{"formula": "Cu2GeS3", "sg": "Cmc21", "measured": "Cu2GeS3 (Cc): band gap 1.59 eV (exciton photoluminescence)", "xc": "OFR2", "calculated band gap [eV]": 0.53}
{"formula": "Pd2TbGe2(100)", "sg": "I4/mmm", "case": "4.2 Å thin film", "xc": "r2SCAN", "calculated band gap [eV]": 0.00}
{"formula": "Sn4GeSSe9", "sg": "Cm", "xc": "HSE06+D3(BJ)", "calculated band gap [eV]": 1.00}
{"formula": "GaF3", "sg": "R-3c", "measured": "band gap 9.6 eV (rhombohedral)", "xc": "HSE06", "calculated band gap [eV]": 7.51}
{"formula": "CoBaO2", "sg": "P3121", "xc": "HSE06", "calculated band gap [eV]": 2.16}
{"formula": "PdScLiGe(110)", "sg": "F-43m", "case": "6.6 Å thin film", "xc": "r2SCAN-L", "calculated band gap [eV]": 0.00}
{"formula": "HgCd2Mg2S5(010)", "sg": "Cm", "case": "6.1 Å thin film", "xc": "r2SCAN", "calculated band gap [eV]": 2.44}
{"formula": "Ru3Co3TiTa", "sg": "Pm", "xc": "HSE06", "calculated band gap [eV]": 0.00}
{"formula": "WZnO4", "case": "(001)-oriented film, approximately 8 Å in thickness, {101}-oriented with respect to the parent tetragonal axes", "xc": "HSE12", "calculated band gap [eV]": 3.92}
{"formula": "Cu2MgSe2(11-20)", "sg": "R-3m", "case": "15.7 Å thin film", "xc": "HSEsol", "calculated band gap [eV]": 1.45}
{"formula": "AlB2P2As", "case": "(100) film, about 9 Å thick (on the ordered crystal's own axes), with Sb for the outermost As", "xc": "LDA", "calculated band gap [eV]": 0.00}
{"formula": "ZnRhIrSi(110)", "sg": "F-43m", "case": "8.4 Å thin film", "xc": "r2SCAN", "calculated band gap [eV]": 0.00}
{"formula": "CuNiCo2(11-20)", "sg": "R3m", "case": "6.2 Å thin film", "xc": "HSE06", "calculated band gap [eV]": 0.00}
{"formula": "Be2Si2PSbAs2", "sg": "P1", "xc": "SOGGA11", "remark": "doubtful: the gap is so narrow that the bands may be crossed or inverted", "calculated band gap [eV]": 0.08}
{"formula": "Mg8LaSb6", "sg": "R-3", "case": "(10-11) surface, 13.3 Å film", "xc": "r2SCAN", "calculated band gap [eV]": 0.00}
{"formula": "TaScBa2O6", "sg": "P4/mmm", "measured": "TaScBa2O6 (Fm-3m): band gap 4.66 eV (powder, diffuse reflectance)", "xc": "vdW-DF3-opt1", "calculated band gap [eV]": 1.10}
{"formula": "InBaP", "sg": "Pnma", "xc": "optB88-vdW", "calculated band gap [eV]": 0.00}
{"formula": "SnHfSe2Te2(100)", "sg": "C2/m", "case": "6.2 Å thin film", "xc": "r2SCAN", "calculated band gap [eV]": 0.00}
{"formula": "GaFeV(110)", "sg": "I4mm", "case": "10.0 Å thin film", "xc": "r2SCAN", "calculated band gap [eV]": 0.00}
{"formula": "HfCdF6", "case": "(001)-oriented film, ~8 Å thick, outermost F replaced by Cl", "xc": "optPBE-vdW", "calculated band gap [eV]": 3.57}
{"formula": "Ba6PtAs2", "sg": "C2/m", "case": "(010) surface, 9.2 Å film", "xc": "r2SCAN", "calculated band gap [eV]": 0.00}
{"formula": "Y3AuZn2Ga3", "sg": "P-62m", "xc": "r2SCAN", "calculated band gap [eV]": 0.00}
{"formula": "B3N2P", "sg": "I-4m2", "case": "(100) surface, 8.3 Å film", "xc": "PBEsol+D3(BJ)", "remark": "doubtful: the gap is so narrow that the bands may be crossed or inverted", "calculated band gap [eV]": 0.03}
{"formula": "PdPtCo3(11-20)", "sg": "R3m", "case": "9.2 Å thin film", "xc": "LDA", "calculated band gap [eV]": 0.00}
{"formula": "Zr2HfNbSi4Bi4", "sg": "I4mm", "xc": "LDA", "calculated band gap [eV]": 0.00}
{"formula": "ilmenite-type MgGeO3", "sg": "R-3", "measured": "MgGeO3 (Pbca): optical gap 5.68 eV (polycrystal, 295 K, diffuse reflectance)", "xc": "WC", "calculated band gap [eV]": 3.98}
{"formula": "Al2In3PAs4", "sg": "Imm2", "xc": "PBEsol", "calculated band gap [eV]": 0.55}
{"formula": "ordered Sr0.5Ca1.5Ge(110)", "sg": "Pmc21", "case": "12.8 Å thin film", "xc": "HSE06", "calculated band gap [eV]": 0.54}
{"formula": "NaP(001)", "sg": "P212121", "case": "5.0 Å thin film", "xc": "HSE06", "calculated band gap [eV]": 1.79}
{"formula": "Sc3Y4(110)", "sg": "I4/mmm", "case": "12.1 Å thin film", "xc": "HSE06", "calculated band gap [eV]": 0.00}
{"formula": "AgCo2Ru(11-20)", "sg": "P3m1", "case": "7.9 Å thin film", "xc": "r2SCAN", "calculated band gap [eV]": 0.00}
{"formula": "NiPt2CoFe4", "sg": "P4mm", "xc": "HSE06", "calculated band gap [eV]": 0.00}